1. MnCo$_3$ (C2/m, no. 12): PET-OMat-S (machine-learned potential) ΔH$_f$ 0.06 eV per atom
2. ZrTaNbN$_3$ (C2/c, no. 15), +0.5% uniaxial strain along [001]: DFT (PBEsol) theoretical VBM–CBM gap 0.00 eV
3. TiMoAlC (P$\bar{3}$m1, no. 164), at 4 GPa: PET-OMat-S (machine-learned potential) lowest optical phonon frequency at Γ (imaginary shown as negative) 92.12 cm-1
4. anatase (TiO$_2$): GFN1-xTB (tight binding) V/N 10.2 Å³ per atom [measured: volume 11.36 Å³/atom (diffraction)]
5. Na2TaNbO6 (Fm-3m): MACE-MPA-0 (machine-learned potential) bulk modulus K 183 GPa
6. cadmium thiogallate (CdGa$_2$S$_4$), +3% uniaxial strain along [100]: PET-MAD-S 1.6 (machine-learned potential) V/N 23.1 Å³ per atom [measured: unstrained CdGa2S4 (I-4): volume 22.37 Å³/atom (diffraction)]
7. MgMn$_4$O$_8$ (F$\bar{4}$3m, no. 216): DFT (PBE) lattice parameter a 8.229 Å, ρ$_{calc}$ 4.435 g/cm^3, average nearest-neighbour interatomic distance 1.936 Å
8. MgFeF$_4$ (Cmmm, no. 65): DFT (PBE) theoretical VBM–CBM gap 0.00 eV
9. Mg5Co9P7 (P-6): DFT (r2SCAN) (remark: doubtful: it includes the strain energy of another functional's geometry) ΔH$_f$ -0.54 eV per atom
10. GeSi$_2$O$_6$ (C222, no. 21), +1% uniaxial strain along [001]: rigid-ion Morse (force field) strain-induced change in total energy 0.406 meV/atom, stress along the uniaxial loading direction (positive for tension) 0.893 GPa
11. B$_2$NP (P3m1, no. 156): PET-OMat-S (machine-learned potential) V/N 8.8 Å³ per atom
12. rutile SnO$_2$: GW (G0W0@PBEsol) theoretical VBM–CBM gap 1.93 eV [measured: band gap 3.6 eV (300 K, optical)]